Calculations on monoclinic ordered ZrSe1.5S0.5 (Cm, no. 8) (+1% biaxial strain in the (100) plane) with PBE+D3(BJ) yield a lattice parameter a of 13.53 Å, a lattice parameter b of 3.746 Å, a lattice constant c of 6.476 Å, a ρ_calc of 5.204 g/cm³, a mean nearest-neighbor separation of 2.621 Å and a shortest Zr–neighbor distance in the first coordination shell of 2.557 Å. Calculations on Tm8CoIn3 (P63mc) with PBE yield a lattice parameter a of 10.23 Å and a lattice constant c of 6.928 Å. Measurements on Tm8CoIn3 (P63mc) find a = 10.186, c = 6.846 Å (X-ray powder diffraction). Calculations on tetragonal ordered In0.125Ga0.625Al0.25N (I-4m2, no. 119) with PBEsol yield a lattice parameter a of 6.406 Å, a lattice constant c of 9.061 Å, a ρ_calc of 5.623 g/cm³, a mean nearest-neighbor separation of 1.926 Å, a shortest N–neighbor distance in the first coordination shell of 1.882 Å and a maximum first-shell bond length around nitrogen of 2.089 Å. Calculations on monoclinic ordered CdS0.25Se0.5Te0.25 (Cm, no. 8) (-3% uniaxial strain along [010]) with PBE yield a lattice parameter a of 14.62 Å, a lattice parameter b of 4.269 Å, a lattice constant c of 7.715 Å, a ρ_calc of 5.360 g/cm³, a mean nearest-neighbor separation of 2.638 Å and a shortest Se–neighbor distance in the first coordination shell of 2.671 Å.